When Pt2Pd2GeSi3 (Pm) is calculated with LDA, the density of states within about 0.4 eV of the Fermi level is 0.266 states/eV per atom.
We ran PBE on CdZn4S5 (I-4m2) (on the lattice of CdZn4Se5) and found that its mean distance to the nearest neighbour is 2.507 Å and its mean distance from the S site to its 4 nearest neighbours is 2.526 Å.
We ran LDA on HfNb$_{5}$N$_{6}$ (C2/m) and found that its density of states within about 0.4 eV of the Fermi level is 0.351 states/eV per atom.
When galena (PbS) (Fm-3m) is calculated with LDA, the volume is 25.2 Å³/atom. In the lab, it shows a volume of 25.98 Å³/atom (200 K, diffraction).